Computed values

Formula & Space group & System & experiment & Method & Computed electronic band gap [eV] \\
\hline
MoSnS₄ & I4̄ & - & - & HSE06 & 0.29 \\
SnSi4C5 & I-4 & - & - & HSE06 & 2.47 \\
SrAuAg & P-1 & - & - & AM05 & 0.00 \\
TlBiTe₂ & R3m & - & - & HSE06 & 0.93 \\
Ba₃NiO₄ & R3̄c & [112̄0] axis strained uniaxially by +1.2% & - & HSEsol & 3.37 \\
K₄Ca₂Cd₂BiSb₃ & Fmm2 & - & - & LDA & 0.67 \\
Ni₃N & P6̄m2 & lattice parameters set to Mn₃N values & unstrained Ni3N (P6322): band gap 0 eV (metallic, no gap) & LDA & 0.00 \\
HfSnO₄ & I4₁/amd & - & - & r2SCAN+D3(BJ)-ATM & 3.17 \\
Be2ZnAs2 & P3m1 & - & - & HSE06 & 0.00 \\
ordered NbAs₀.₁₂₅P₀.₈₇₅ & Cmm2 & +1.6% isotropic strain within the (010) plane & - & r²SCAN & 0.00 \\
Mg₃PBr₃ & Pm3̄m & - & - & r²SCAN & 2.06 \\
CuSn₂ & C2/m & lattice parameters set to AgSn₂ values & - & mBEEF & 0.00 \\
Pt₃Cd & P6̄m2 & - & - & r2SCAN+rVV10 & 0.00 \\
TiSnPtS₆ & R3 & at 2 GPa & - & HSE06+D3(BJ) & 0.93 \\
Bi₄Se₃O₄ & Amm2 & - & - & r²SCAN & 0.91 \\
ordered Mg₀.₈Hg₀.₂S₀.₄Se₀.₆ & R3m & - & - & BEEF-vdW & 0.86 \\
LaFe₂Al & R3̄m & - & - & PBEsol+DMFT & 0.00 \\
Li2PdO3 & C2/m & - & band gap 2.29 eV (UV-vis diffuse reflectance) & PBEsol+DMFT & 2.50 \\
Pb6STe5 & C2/m & - & - & r²SCAN & 0.92 \\
Zr₂Nb & I4/mmm & lattice parameters set to Ta₂Nb values & - & HSE03+SOC & 0.00 \\
ordered Mg₀.₅Zn₀.₅O & P4̄m2 & - & Mg0.5Zn0.5O (alloy): band gap 4.5 eV (film) & HSE06 & 3.68 \\
HfSe & I4₁md & - & - & HSE06 & 0.16 \\
GeSi₅ & P3m1 & - & - & PBEsol & 0.43 \\
SrO2 & Cmcm & - & - & DD-r2SCANH & 6.60 \\